| Compound | Symmetry | Case | Functional | Result | experimental value |
|---|---|---|---|---|---|
| MgZn2-type Ni<sub>3</sub>SiW<sub>2</sub> | - | under uniaxial strain of -1.5% in the [0001] direction, other dimensions fixed | DFT-PBE | density of states within about 0.4 eV of the Fermi level 0.940 states/eV per atom; energy relative to the unstrained cell 4.514 meV/atom; uniaxial stress, positive in tension -7.821 GPa | - |
| BFe | No. 62 | -2.4% [010] uniaxial strain | DFT-PBEsol | density of states within about 0.2 eV of the Fermi level 0.753 states/eV per atom; spin polarisation near the Fermi level -75.52 %; largest spin moment on one atom 1.186 μB; energy relative to the unstrained cell 3.578 meV/atom; uniaxial stress, positive in tension -6.312 GPa | unstrained BFe (Pnma): ordered moment = 1.1 μB (for Fe, 4 K, magnetisation) |
| MoWS4 | - | sheet, +6% biaxial strain in its plane | DFT-r2SCAN | energy relative to the unstrained cell 106.7 meV/atom; mean in-plane stress, positive in tension 8.768 N/m | - |
| ordered Ge<sub>1.5</sub>Si<sub>1.5</sub>N<sub>4</sub> | No. 174 | +0.5% [0001] uniaxial strain | DFT-PBE | calculated band gap 3.25 eV | - |
| Pt<sub>6</sub>STe<sub>5</sub> | No. 8 | applied [100]–[010] shear of +5.4% | PET-OMat-S (machine-learned potential) | energy relative to the unstrained cell 6.715 meV/atom; shear stress 1.744 GPa | - |
| Ag<sub>2</sub>Cs<sub>2</sub>S<sub>4</sub>Ti | No. 132 | - | PET-MAD-S 1.6 (machine-learned potential) | volume 28.0 Å³/atom | volume = 27.35 Å³/atom (153 K, diffraction) |
| AlAsPTl | No. 25 | keeping the InAlPAs lattice | PET-OMat-S (machine-learned potential) | lowest optical phonon at the zone centre (negative if imaginary) 55.09 cm⁻¹ | - |
| TaNbO5 | P2/m | -2.25% uniaxial strain along [010] | HSE06@PBE | calculated band gap 4.69 eV | - |
| α-Bi<sub>2</sub>Se<sub>3</sub> | - | ε<sub>biax</sub> = +1.6% in the (0001) plane, all other strains zero | PBE+D3(BJ) | mean distance to the nearest neighbour 2.924 Å; shortest distance from Se to its first shell of neighbours 2.882 Å; longest distance from Se to its first shell of neighbours 3.091 Å | - |
| Fe<sub>4</sub>Ni<sub>3</sub>Pt | No. 65 | under uniaxial strain of +2% in the [010] direction, other dimensions fixed | DFT-PBE | net moment 1.63 μB/atom | - |
| 2H-AlN | - | -1.6% [0001] uniaxial strain | DFT-PBE | lowest optical phonon at the zone centre (negative if imaginary) 239.4 cm⁻¹ | - |
| AlBi₂ScO₆ | #146 | +1% equibiaxial strain in (0001) | DFT-PBE | mean electron mass 0.55 m_e | - |